Computed values

compound	space group	case	theory	remark	result	measured
Hf₄ZnSnC₂	P6̄m2	-	GGA-PBEsol	-	elastic constant C33 240.7 GPa; elastic constant C44 72.84 GPa; Poisson's ratio νH in the Hill approximation 0.244; polycrystalline longitudinal elastic wave velocity vl 4.690 km/s; polycrystalline transverse sound velocity 2.730 km/s; θD from elastic constants 354.3 K	-
niobium arsenide	I4₁md	+1.2% biaxial strain in the (100) plane	PET-MAD-S 1.6 (machine-learned potential)	-	lowest zone-center optical phonon frequency (negative if imaginary) 141.0 cm⁻¹	-
CsNaAsH	P3m1	-	GGA-PBEsol	-	θD from elastic constants 177.6 K	-
InAl4PAs4	R3m	-	vdW-DF3-opt1	-	computed Eg (direct) 0.930 eV	-
V2MoFe	Fm-3m	-	GGA-PBEsol	-	bulk elastic modulus 249 GPa	-
Pb₃MgSe₂Te₂	R3m	+2% biaxial strain in the (10-10) plane	SevenNet-0 (machine-learned potential)	-	lowest zone-center optical phonon frequency (negative if imaginary) 29.23 cm⁻¹	-
SOI₂	P2₁/m	on the lattice of SOBr2	HSE06+D3(BJ)	-	lowest zone-center optical phonon frequency (negative if imaginary) 26.10 cm⁻¹	-
Pb₆S₅	C2/m	+1% biaxial strain in the (001) plane	r²SCAN	without LO-TO splitting	ω_max(Γ) 225 cm⁻¹	-
Ti₆AlSi	P6̄m2	-	PET-OMat-S (machine-learned potential)	-	volume 16.1 Å^3/atom	-
MAX-phase V₂GaN	-	-	BLYP	doubtful: it includes the strain energy of another functional's geometry	ΔEf -0.74 eV atom⁻¹	-
zinc-blende ZnSe	F-43m	+0.75% uniaxial strain along [110]	GGA-PBEsol	-	volume 22.4 Å^3/atom	unstrained ZnSe (F-43m): volume 22.76 Å³/atom (diffraction)
Al₂PSb	R3m	at 3 GPa	r²SCAN	-	volume 23.8 Å^3/atom	-